Computed values

α-MoTe₂ (start: r²SCAN) was studied in GW (G0W0 from r2SCAN), where its calculated E_gap equals 1.08 eV. In experiments on it, the band gap is 0.96 eV (2H (alpha), 77 K, scanning tunneling spectroscopy).
KCaCl3 [Pm-3m] was studied in r2SCAN+rVV10, where its calculated E_gap equals 5.45 eV.
Within HSE06, KZnSb [P6₃/mmc, no. 194] is found to have a calculated E_gap of 1.42 eV.
Li₂CaPbF₆ [Fm3̄m, no. 225] was studied in HSE06, where its calculated E_gap equals 6.53 eV.
Within DD-r2SCANH, CaSiP₂ [I4̄2d, no. 122] is found to have a calculated E_gap of 2.17 eV.
PbFeO₃ [I4mm, no. 107] was studied in r2SCAN, where its calculated E_gap equals 0.43 eV.
Within HSE06, Ca₁₁Si₄O₁₈S [I4/mmm, no. 139] is found to have a calculated E_gap of 5.02 eV.
Y3HgInBr12 [C2] was studied in r2SCAN+rVV10, where its calculated E_gap equals 1.35 eV.
Within DD-r2SCANH with spin-orbit coupling, TlBa2Nb3O10 [P4/mmm] is found to have a calculated E_gap of 3.52 eV.
Within r2SCAN, LiSr2IrH6 [Fm-3m] is found to have a calculated E_gap of 0.00 eV.
Within HSE06, Cs2AgIrF6 [Fm-3m] is found to have a calculated E_gap of 3.65 eV.
Within HSE06, CsKLa₂O₄ [Pm, no. 6] is found to have a calculated E_gap of 4.82 eV.
Within HSE06, Ba2B3S6Cl [R32] is found to have a calculated E_gap of 3.96 eV.
Within r2SCAN+rVV10, RbCl3 [Pnma] is found to have a calculated E_gap of 2.91 eV.
Within r2SCAN+rVV10, Tl₂MgBr₂Cl₂ [I4/mmm, no. 139] is found to have a calculated E_gap of 3.90 eV.
O3-NaTiS2 [R-3m] was studied in PBE, where its calculated E_gap equals 0.00 eV.
RbAcMo₂O₈ [I4̄, no. 82] was studied in r2SCAN, where its calculated E_gap equals 4.08 eV.
K₄BeP₂ [R3̄m, no. 166] was studied in DD-r2SCANH, where its calculated E_gap equals 2.73 eV.
Within r2SCAN, Bi₂(IO₃)₃(IO₄) [P2₁2₁2₁, no. 19] is found to have a calculated E_gap of 3.62 eV.
LiCaSb [P4/nmm, no. 129] was studied in r2SCAN+rVV10, where its calculated E_gap equals 1.11 eV.
Ba₂YPaO₆ [Fm3̄m, no. 225] was studied in HSE06, where its calculated E_gap equals 5.54 eV.
Within HSE06, LiBaIrH₆ [F4̄3m, no. 216] is found to have a calculated E_gap of 3.88 eV.
Ca₃Ti₂ON₄ [Immm, no. 71] was studied in HSE06, where its calculated E_gap equals 1.95 eV.
Ba₇CaTi₈O₂₄ [R3m, no. 160] was studied in r2SCAN+rVV10, where its calculated E_gap equals 2.70 eV.
Cu2ZrCl6 [Cm] was studied in HSE06, where its calculated E_gap equals 3.33 eV.
Within HSE06, CsTaB₂O₆ [Cm, no. 8] is found to have a calculated E_gap of 5.01 eV.
Within HSE06, KWO₂N [C2/c, no. 15] is found to have a calculated E_gap of 4.26 eV.
HgTiO₃ [C2/m, no. 12] was studied in r2SCAN, where its calculated E_gap equals 2.26 eV.
Within r2SCAN+rVV10, Cs₄Zr₃Se₁₄ [C2/c, no. 15] is found to have a calculated E_gap of 1.78 eV.
Within HSE06, CaInTeI₂ [P3̄m1, no. 164] is found to have a calculated E_gap of 1.71 eV.
Within HSE06, Na₄ZnTeO₆ [C2, no. 5] is found to have a calculated E_gap of 4.10 eV.
CsSrI3 [R-3c] was studied in r2SCAN+rVV10, where its calculated E_gap equals 4.38 eV.